- Sc3AlN4 [P3m1], in the In3AlN4 lattice: GW (G0W0@PBEsol) calculated smallest direct gap 4.229 eV
- Ge3Si [C2/m], +0.8% equibiaxial strain in (100): GW (G0W0@PBE) calculated smallest direct gap 0.938 eV
- sinoite (Si2N2O): PBE+D3(BJ) calculated smallest direct gap 5.383 eV
- YSc2In2N5 [R3m], +3% equibiaxial strain in (0001): WC calculated smallest direct gap 1.766 eV
- InGaS2 [P-6m2]: PBE+D3(BJ) calculated smallest direct gap 1.015 eV
- BN [Fmm2], -2% uniaxial strain parallel to [010]: GFN1-xTB (tight binding) calculated smallest direct gap 3.833 eV; vs experiment: BN (hexagonal (h-BN), P63/mmc): smallest direct gap = 6.4 eV (film, 300 K, photocurrent spectroscopy)
- Na2Se [P63/mmc], at 0.5 GPa: HSE06@PBE calculated smallest direct gap 1.964 eV
- SiGe [Pmma], -1% biaxial strain in the (010) plane: hybrid DFT (HSE06) (remark: doubtful: the step to a band edge, which was taken from another method's bands, may not hold here) calculated smallest direct gap 1.063 eV
- LiAlSn2O6 [R3]: DFT-PBE calculated smallest direct gap 2.758 eV
- SnSi2C3 [P3m1], -2% equibiaxial strain in (0001): DFT-PBE calculated smallest direct gap 1.851 eV
- InGa2AlS6 [R3]: HSE06@PBE calculated smallest direct gap 2.215 eV
- ZnO, +1% uniaxial strain parallel to [0001]: DFT-PBE calculated smallest direct gap 0.694 eV; vs experiment: unstrained ZnO (hexagonal, P63mc): band gap = 3.3 eV
- 1T-HfSe2 [P-3m1], -1.5% uniaxial strain along [11-20]: PBEsol0 calculated smallest direct gap 2.695 eV; vs experiment: unstrained HfSe2 (1T, P-3m1): smallest direct gap = 2.02 eV (reflectivity)
- Bi2Te2Se [R3m], +0.8% uniaxial strain along [1-100]: PBE+D3(BJ) calculated smallest direct gap 0.354 eV; vs experiment: unstrained Bi2Te2Se (R-3m): band gap = 0.3 eV
- MgZn3S3Te [P3m1], +1.5% uniaxial strain parallel to [11-20]: hybrid DFT (HSE06) calculated smallest direct gap 1.300 eV
- Li2TaNbO6 [Amm2], +4.5% equibiaxial strain in (100): DFT (r2SCAN) calculated smallest direct gap 3.914 eV
- Ag2TaNbO6 [R3], +2.4% equibiaxial strain in (11-20): HSE06@PBE calculated smallest direct gap 3.805 eV
- CuAlI3Br [Cm]: HSE03 calculated smallest direct gap 1.759 eV
- InGa4AlN6 [Cm]: HSE06@PBE calculated smallest direct gap 2.636 eV
- 8H-ZnS, -0.8% equibiaxial strain in (0001): DFT (LDA) calculated smallest direct gap 2.249 eV; vs experiment: unstrained ZnS (8H, P63mc): band gap = 3.83 eV
- Al8PAs7 [Pm]: MS2 calculated smallest direct gap 1.818 eV
- LaY5O9 [Cm], +1.6% equibiaxial strain in (001): DFT (r2SCAN) calculated smallest direct gap 4.468 eV
- Bi3SbTe6, sheet: hybrid DFT (HSE06) calculated smallest direct gap 1.546 eV
- Ge5Si3 [P3m1]: DFT-PBE calculated smallest direct gap 0.341 eV